First-principles data

Compound; Space group; Functional; Result; experiment
ClNbP; P-6m2; PBE+D3(BJ); formation energy -0.5 eV/atom; -
BaAl2ZrO6; R32; HSE06@PBE; computed band gap 5.0 eV; -
B3CV16Y4; P-6m2; DFT (PBE); "lattice constant a 5.442 Å; lattice constant c 14.02 Å"; -
CaCu2ZrS4 (calcium copper zirconium sulfide); Pc; DFT (PBEsol); volume 17 Å³/atom; -
TaWMo4P6 (tantalum tungsten molybdenum phosphide); Pmm2; PET-MAD-S 1.6 (machine-learned potential); "shear modulus (Hill average) 125.6 GPa; Young's modulus (Hill average) 310.7 GPa"; -
CrMo2CN2; Imm2; DFT (PBEsol); "density 8.225 g/cm³; mean distance to the nearest neighbour 2.062 Å; lattice constant a 2.967 Å; lattice constant b 4.198 Å; lattice constant c 9.203 Å; mean distance from the Mo site to its 6 nearest neighbours 2.162 Å"; -
HfSiC2; R3m; PET-OMAD-S (machine-learned potential); bulk modulus 166 GPa; -
beta-Mg2Si; -; revPBE+D3(BJ); volume 20 Å³/atom; volume = 21.22 Å³/atom (diffraction)